{"compound": "Ca3CuVO6", "space_group": "C2/c", "method": "PBE+U", "enthalpy of formation [eV/atom]": -2.70}
{"compound": "SnSSe", "space_group": "P-3m1, #164", "method": "PBE+D3(BJ)", "enthalpy of formation [eV/atom]": -0.46}
{"compound": "CoNi3Si8", "space_group": "Cmmm, #65", "method": "MACE-MPA-0 (machine-learned potential)", "enthalpy of formation [eV/atom]": -0.40}
{"compound": "PtPdGeSi", "space_group": "P21/m", "method": "DFT (PBE)", "enthalpy of formation [eV/atom]": -0.53}
{"compound": "Ge3Si2C", "space_group": "P3m1", "method": "RPBE", "remark": "doubtful: it includes the strain energy of another functional's geometry", "enthalpy of formation [eV/atom]": 0.39}
{"compound": "AuInO2", "space_group": "P4mm, #99", "method": "SevenNet-0 (machine-learned potential)", "remark": "doubtful: it includes the strain energy of another functional's geometry", "enthalpy of formation [eV/atom]": -0.39}
{"compound": "YScAlN3", "space_group": "P3m1", "method": "r2SCAN meta-GGA", "remark": "doubtful: it includes the strain energy of another functional's geometry", "enthalpy of formation [eV/atom]": -1.68}
{"compound": "WMo3S8", "space_group": "Pmm2, #25", "method": "DFT-LDA", "remark": "doubtful: it includes the strain energy of another functional's geometry", "enthalpy of formation [eV/atom]": -1.09}
{"compound": "BaAu2Se2", "space_group": "I4/mmm, #139", "method": "PET-OMat-S (machine-learned potential)", "enthalpy of formation [eV/atom]": -0.65}
{"compound": "Pr3ZnC", "space_group": "Pm-3m, #221", "method": "DFT (PBE)", "enthalpy of formation [eV/atom]": -0.19}
{"compound": "Ta3Mn3Sn2", "space_group": "P-6m2, #187", "method": "AM05", "enthalpy of formation [eV/atom]": 0.12}
{"compound": "AuAgSn3", "space_group": "C2, #5", "method": "r2SCAN meta-GGA", "enthalpy of formation [eV/atom]": 0.05}
{"compound": "BAl2NP2", "space_group": "P3m1", "method": "vdW-DF-C09", "enthalpy of formation [eV/atom]": -0.61}
{"compound": "Ag2Y", "space_group": "Fd-3m, #227", "method": "DFT-LDA", "enthalpy of formation [eV/atom]": -0.22, "observed": "Ag2Y (I4/mmm): formation enthalpy -79.8 kJ/mol (high-temperature direct synthesis calorimetry)"}
{"compound": "CoMn", "space_group": "C2/m, #12", "method": "PET-OMat-S (machine-learned potential)", "enthalpy of formation [eV/atom]": 0.05}
{"compound": "Mg2Co3Ni3C2", "space_group": "P4mm", "method": "DFT-LDA", "remark": "doubtful: it includes the strain energy of another functional's geometry", "enthalpy of formation [eV/atom]": -0.17}
{"compound": "Pb2ZrSnO6", "space_group": "R3m, #160", "method": "revPBE", "enthalpy of formation [eV/atom]": -1.79}
{"compound": "Eu2SmCo3In", "space_group": "Cmcm", "method": "PBE+U", "enthalpy of formation [eV/atom]": -0.04}
{"compound": "Ag6AlAs", "space_group": "Pmm2, #25", "method": "r2SCAN+rVV10", "remark": "doubtful: it includes the strain energy of another functional's geometry", "enthalpy of formation [eV/atom]": 0.04}
{"compound": "PtPdTe2S2", "space_group": "P2/m, #10", "method": "LAK", "remark": "doubtful: it includes the strain energy of another functional's geometry", "enthalpy of formation [eV/atom]": -0.34}
{"compound": "aluminum tantalate (AlTaO4)", "space_group": "P-4m2, #115", "method": "DFT-LDA", "enthalpy of formation [eV/atom]": -3.12}
{"compound": "ScBP2", "space_group": "P3m1, #156", "method": "DFT (PBEsol)", "enthalpy of formation [eV/atom]": -0.24}
{"compound": "Cs2LiSbBr6", "space_group": "P4/mmm, #123", "method": "DFT (PBE)", "remark": "doubtful: it includes the strain energy of another functional's geometry", "enthalpy of formation [eV/atom]": -1.36}
{"compound": "Cd2MgZnTe4", "space_group": "Ama2, #40", "method": "PET-OMat-S (machine-learned potential)", "enthalpy of formation [eV/atom]": -0.56}
{"compound": "AlGaNSb", "space_group": "Pc, #7", "method": "SCAN", "remark": "doubtful: it includes the strain energy of another functional's geometry", "enthalpy of formation [eV/atom]": -0.33}
{"compound": "PbAl2B2O7", "space_group": "R32, #155", "method": "r2SCAN meta-GGA", "enthalpy of formation [eV/atom]": -2.72}
{"compound": "Ce4AuPdCu2", "space_group": "Pmmm, #47", "method": "PET-OMat-S (machine-learned potential)", "enthalpy of formation [eV/atom]": -0.30}
{"compound": "TaSiC2", "space_group": "R3m, #160", "method": "DFT-LDA", "remark": "doubtful: it includes the strain energy of another functional's geometry", "enthalpy of formation [eV/atom]": 0.10}
{"compound": "TaIrCo2", "space_group": "P4/mmm, #123", "method": "MS2", "enthalpy of formation [eV/atom]": -0.42}
{"compound": "Fe4CoPd", "space_group": "Pm", "method": "PW91", "remark": "doubtful: it includes the strain energy of another functional's geometry", "enthalpy of formation [eV/atom]": 0.05}
{"compound": "Ga2Al3AsSb4", "space_group": "Imm2", "method": "DFT (PBE)", "enthalpy of formation [eV/atom]": -0.19}
{"compound": "SbAl3N4", "space_group": "P-43m, #215", "method": "DFT (PBE)", "remark": "doubtful: it includes the strain energy of another functional's geometry", "enthalpy of formation [eV/atom]": -0.55}